Computed values

With GFN1-xTB (tight binding), we obtain for ordered GaP0.5As0.5 in #8 ((010)-plane biaxial strain: +3.6%) a mean atomic volume of 26 Å^3/atom. Calculations on Ba2TiTaO6 in P4/mmm (+3.38% shear strain between [100] and [001]) with PW91 yield a DOS within ~0.2 eV of EF of 0.230 states/eV per atom, an E_strained − E_unstrained of 4.900 meV/atom and a shear stress σs of 3.432 GPa. Experiment gives unstrained ZnS (F-43m) a highest zone-centre phonon of 278 cm⁻¹ (at 16 K, by Raman scattering). Calculations on cubic ZnS ((001)-plane biaxial strain: +0.5%) with CHGNet 0.3.0 (machine-learned potential) (remark: without LO-TO splitting) yield a maximum zone-center phonon frequency (no LO-TO splitting) of 238 cm⁻¹. Calculations on EuAu2Sn in #225 with GGA-PBEsol yield a mean atomic volume of 22 Å^3/atom. With PET-OMat-S (machine-learned potential), we obtain for Ge7Si5 in #156 a formation enthalpy of 0.0 eV atom⁻¹. Experiment gives NiSi2 (Fm-3m) a volume of 13.17 Å³/atom (diffraction). Calculations on fluorite-type NiSi2 with GGA-PBE yield a mean atomic volume of 13 Å^3/atom. Calculations on CsSrF3 in #167 with HSE06@PBE yield a calculated band gap of 8.7 eV. Calculations on WMoO6 in P21 (+3% uniaxial strain along [010]) with GGA-PBE yield an E_strained − E_unstrained of 2.741 meV/atom and a longitudinal stress in uniaxial tension (+) or compression (−) of 2.127 GPa. Calculations on CdAl2 in P-3m1 with r²SCAN yield a DOS within ~0.2 eV of EF of 0.319 states/eV per atom and a mean Fermi velocity ⟨vF⟩ of 12.70 10⁵ m/s. Calculations on RbCuTiN2 in P-4m2 with GGA-PBEsol yield a formation enthalpy of -0.6 eV atom⁻¹. With GGA-PBE, we obtain for MnVO4 in #31 (+4.5% shear deformation between [100] and [001]) a calculated band gap of 0.0 eV. With DFT-LDA, we obtain for In5GaP6 in #6 (under uniaxial strain of -4.5% in the [010] direction) a mean atomic volume of 23 Å^3/atom. With GGA-PBEsol, we obtain for Co3Ag in #47 (under biaxial strain of +3% in the (001) plane, other dimensions fixed) a magnetization M of 1.3 Bohr magnetons per atom. Calculations on MnBiS2Cl in #12 ((001)-plane biaxial strain: +1%) with SCAN yield a largest local spin magnetic moment μ_spin of 4.481 Bohr magnetons. Calculations on Ti2CrN3 in #164 (+4.5% shear deformation between [1-100] and [0001]) with r²SCAN yield a DOS within ~0.2 eV of EF of 0.373 states/eV per atom, a degree of spin polarisation around EF of 3.53 %, a largest local spin magnetic moment μ_spin of 2.673 Bohr magnetons, an E_strained − E_unstrained of 11.38 meV/atom and a shear stress σs of 8.665 GPa. With r²SCAN, we obtain for 3C-GeC a density ρ of 5.899 g/cm^3, a mean nearest-neighbour distance of 1.978 Å, a length of lattice vector a of 4.568 Å and a minimum nearest-neighbour distance for Ge of 1.978 Å. With revPBE, we obtain for KHgSb in P63/mmc (remark: without LO-TO splitting) a maximum zone-center phonon frequency (no LO-TO splitting) of 112 cm⁻¹. With GGA-PBE, we obtain for InN in #187 (pressurized to 3 GPa) a DOS within ~0.2 eV of EF of 0.167 states/eV per atom, a mean Fermi velocity ⟨vF⟩ of 3.991 10⁵ m/s and an enthalpy referenced to the hexagonal wurtzite (WZ) structure of 530.4 meV/atom. With MS2, we obtain for ordered Hf0.5Zr0.5N in #164 (P-3m1-type order, 12% pairs of dissimilar atoms) a calculated band gap of 0.0 eV. Calculations on Ba2ZrRuO6 in Fm-3m (on the lattice of Ba2TiRuO6) with GGA-PBEsol yield a mean nearest-neighbour distance of 2.121 Å and a mean bond length between the Zr site and its 6 nearest neighbours of 2.030 Å. With GGA-PBE, we obtain for Mg2HgPAs in #156 a lowest optical phonon frequency at Γ (imaginary shown as negative) of 84.87 cm⁻¹. Calculations on ordered Hf0.25Ti0.75O2 in #121 with GGA-PBEsol yield a lowest optical phonon frequency at Γ (imaginary shown as negative) of -89.36 cm⁻¹, an average high-frequency dielectric constant of 7.071, a mean long-wavelength refractive index of 2.659 and a birefringence (ne − no) of -0.340. With GFN1-xTB (tight binding), we obtain for TiMo2ReS8 in #44 (under uniaxial strain of +0.5% in the [100] direction) (remark: doubtful: it relaxed to a cell whose proportions differ from the given one's by over 8%) a DOS within ~0.4 eV of EF of 0.282 states/eV per atom, an E_strained − E_unstrained of 0.160 meV/atom and a longitudinal stress in uniaxial tension (+) or compression (−) of 0.597 GPa. With GGA-PBE, we obtain for Ba2PbSnO6 in P4/mmm a lowest optical phonon frequency at Γ (imaginary shown as negative) of -119.3 cm⁻¹. Calculations on TiWCN in #160 with r²SCAN+SOC (remark: doubtful: it includes the strain energy of another functional's geometry) yield a formation enthalpy of -0.8 eV atom⁻¹. Calculations on ScInAlN3 in #107 with mBJ yield a directional harmonic mean hole mass ⟨1/mh*⟩⁻¹ of 0.661 m0. When InMnO3 (hexagonal manganite, P63cm) is measured, the ordered moment is 3.25 μB (for Mn, 1.5 K, neutron powder diffraction). Calculations on InMnO3 in #194 ((0001)-layered antiferromagnetic order) with GGA-PBEsol yield a DOS within ~0.2 eV of EF of 0.157 states/eV per atom, a largest local spin magnetic moment μ_spin of 2.967 Bohr magnetons and an energy referenced to the solution from a ferromagnetic initial guess of 0.22 meV per Mn atom. Experiment gives ZnTe (zincblende, F-43m) a hole mass of 0.68 m_e (300 K). With GGA-PBE, we obtain for ZnTe in #186 a directional harmonic mean hole mass ⟨1/mh*⟩⁻¹ of 0.212 m0. With PET-OMat-S+D3(BJ) (machine-learned potential), we obtain for HfPtSi in F-43m a G_VRH of 72.54 GPa, an E_VRH of 190.0 GPa, a c11 of 247.6 GPa, a c12 of 125.9 GPa, a c44 of 81.59 GPa and an isotropic Poisson ratio (VRH) of 0.310. With GGA-PBE, we obtain for Zn3Ga in #71 ((001)-plane biaxial strain: +1%) a mean atomic volume of 17 Å^3/atom. With GGA-PBE, we obtain for a 2D sheet of SnHgTeSe (uniaxial ΔL/L0 = +1.5% along the in-plane direction orthogonal to a shortest lattice vector) a length of lattice vector a of 5.883 Å, a length of lattice vector b of 6.079 Å, a mean nearest-neighbour distance of 2.893 Å, an out-of-plane distance between the outermost atoms of 3.694 Å, a shortest Se–neighbor distance in the first coordination shell of 2.703 Å and a d_max from Se to its first coordination shell of 3.056 Å. Calculations on NiIrCl6 in #5 (under uniaxial strain of -3% in the [100] direction) with PBE+D3(BJ) yield a mean atomic volume of 21 Å^3/atom.